DFT results

We ran DFT (r2SCAN) on Pu2BeSi3 (space group Fmmm, no. 69) and found that its formation enthalpy is -0.60 eV atom⁻¹.
When the (310) face of Nb3Al2N (space group P4132, no. 213) is calculated with DFT (r2SCAN), the specific surface energy is 2.34 J/m².
We ran r2SCAN+rVV10 on CsAu2Bi2 (space group P21/m, no. 11) and found that its formation enthalpy is -0.23 eV atom⁻¹.
When YTa2N4 (space group Pnma) is calculated with DFT (r2SCAN), the formation enthalpy is -1.49 eV atom⁻¹.
When Cu2ZnSiTe3S (space group Cm) is calculated with r2SCAN+rVV10, the elastic shear modulus is 30 GPa and the E-modulus is 78 GPa.
When the (001) surface of Pb24O23Te (space group Amm2) is calculated with r2SCAN+rVV10 (remark: may be polar), the specific surface energy is 0.28 J/m².
When Y4C5 (space group Pmc21) is calculated with DFT (r2SCAN), the volumetric mass density is 4.77 g/cc, the energy above the lowest-energy combination of other phases is -2 meV/atom, the cohesive energy (E_coh) is 6.53 eV atom⁻¹ and the electronic density of states at the Fermi level N(EF) is 0.29 per eV per atom.
We ran DFT (r2SCAN) on Cu3VTeS3 (space group R3m, no. 160) and found that its Wulff shape elongation is 1 and its equilibrium morphology flatness is 1.063.
When FeIrO4 (space group Cmmm) is calculated with DFT (r2SCAN), the cell volume per atom is 10.5 Å³ per atom.
We ran DFT (r2SCAN) on the (021) surface of Y8Sc7CrO24 (space group P-1) and found that its specific surface energy is 1.37 J/m².
We ran HSEsol on Ca2Ti3O8 (space group C2/m, no. 12) and found that its net magnetic moment μ is 0.00 μ_B/atom.
When Gd2PdGe2 (space group C2/m, no. 12) is calculated with DFT (r2SCAN) (remark: the magnetic order is undecided), the maximum local moment m_max is 7.26 μ_B, the saturation magnetisation μ_0M_s is 0.00 T, the Fermi-level spin polarization magnitude is 0.00 % and the energy by which FM order is favored over the best competing order is -1 meV per magnetic atom.
When BaCdOTe (space group P4/nmm, no. 129) is calculated with HSE06+D3, the formation enthalpy is -1.44 eV atom⁻¹.
We ran DFT (r2SCAN) on interstitial oxygen in Hf2V2C3 (space group C2/m, no. 12) and found that its E_bind (single O interstitial) is 3.31 eV, its ΔV on adding one O atom is 1.0 Å3 and its difference in total cell magnetic moment (with minus without one interstitial O atom) is 0.00 μ_B.
We ran DFT (r2SCAN) on an isolated Hf impurity in iridium diboride (IrB2) (space group Pmmn, no. 59) and found that its E_sol(Hf) is -1.28 eV, its ΔH_sol(Hf) at saturation is 1.93 eV and its lattice volume change per dissolved hafnium atom is 3.8 Å3.
We ran DFT (r2SCAN) on the (20-21) surface of hexagonal FeGe (space group P6/mmm) and found that its specific surface energy is 1.38 J/m².
When the (10-10) surface of MnZn15 (space group P-6m2) is calculated with DFT (r2SCAN) (remark: on the second side of (10−10), O next to Zn, H to Mn and Zn), the Ea(H2O(g) dissociative adsorption, r2SCAN) is 0.76 eV, the H2O dissociation barrier relative to the adsorbed molecule at the r2SCAN level is 0.94 eV and the r²SCAN transition state energy for dissociative chemisorption of H2O is 0.756 eV.
When an isolated Cu impurity in Co3Ga (space group P63/mmc, no. 194) is calculated with DFT (r2SCAN), the E_sol(Cu) is 0.02 eV, the ΔH_sol(Cu) at saturation is 0.02 eV, the lattice volume change per dissolved copper atom is -2.7 Å3 and the heat of solution at saturation minus that from the element is 0.00 eV.
When ReMnIr6 (space group P4/mmm, no. 123) is calculated with DFT (r2SCAN), the energy cost of the most favourable interchange of two atoms of different species is 0.11 eV.
We ran DFT (r2SCAN) on the (021) face of ScMg2 (space group Cmcm, no. 63) and found that its WF is 3.43 eV.
When MnFe2Ga3 (space group P4/mmm, no. 123) (elements: metals) is calculated with DFT (r2SCAN), the energy cost of the most favourable interchange of two atoms of different species is 0.50 eV.
We ran r2SCAN+rVV10 on Ti3TaIn2 (space group Cmmm, no. 65) (remark: the magnetic order is undecided) and found that its maximum local moment m_max is 0.47 μ_B, its saturation magnetisation μ_0M_s is 0.00 T, its Fermi-level spin polarization magnitude is 0.00 % and its energy by which FM order is favored over the best competing order is -4 meV per magnetic atom.
When the (110) surface of Y2Mn2O7 (space group Fd-3m) is calculated with r2SCAN+U+rVV10 (remark: may be polar), the specific surface energy is 1.82 J/m².
We ran DFT (r2SCAN) on Cu4O(AsO4)2 (space group P21/c, no. 14) and found that its net magnetic moment μ is 0.00 μ_B/atom.
We ran r2SCAN+rVV10 on arsenopyrite-type RuAsS and found that its formation enthalpy is -0.62 eV atom⁻¹.
When Gd2Ti2O7 (space group Fd-3m) is calculated with hybrid DFT (HSE06), the maximum local moment m_max is 6.83 μ_B, the saturation magnetisation μ_0M_s is 0.00 T and the energy by which FM order is favored over the best competing order is -2 meV per magnetic atom. Experiment gives it an ordered moment of 1.9 μB (pyrochlore, for Gd, 0.25 K, less ordered Gd sublattice (1/4 of sites), 4-k model, neutron diffraction).
When Ba2MoO4 (space group I4/mmm, no. 139) is calculated with DFT (r2SCAN), the Wulff shape elongation is 1, the equilibrium morphology flatness is 1.77, the percentage area of the main crystallographic form in the equilibrium habit is 48 %, the Wulff-shape surface energy Σγ_hkl A_hkl/ΣA_hkl is 0.789 J/m², the 5 nm particle formation energy is -2.594 eV atom⁻¹ and the degree of sphericity of the equilibrium crystal habit is 0.83.
We ran r2SCAN+rVV10 on InVCl3 (space group P63cm, no. 185) and found that its formation enthalpy is -1.46 eV atom⁻¹.
When the (110) face of Mn2FeSn (space group Imm2, no. 44) is calculated with DFT (r2SCAN), the WF is 4.01 eV.
When Sc4AsTe3 (space group Cmmm, no. 65) is calculated with DFT (r2SCAN), the volumetric mass density is 5.44 g/cc, the energy above the lowest-energy combination of other phases is 48 meV/atom, the cohesive energy (E_coh) is 4.61 eV atom⁻¹ and the electronic density of states at the Fermi level N(EF) is 0.55 per eV per atom.
When ZnMnF6 (space group R-3, no. 148) is calculated with hybrid DFT (HSE06), the formation enthalpy is -2.47 eV atom⁻¹.
When neodymium oxysulfide (Nd2O2S) (space group P-3m1, no. 164) is calculated with hybrid DFT (HSE06) (remark: 4f levels left out), the computed energy band gap is 3.93 eV. Experiment gives it a band gap of 4.28 eV (optical band gap).